- germanium diiodide (R-3m): r2SCAN+SOC r2SCAN band gap with spin-orbit coupling 2.09 eV [experiment: GeI2 (P-3m1): band gap 2.59 eV (optical measurement)]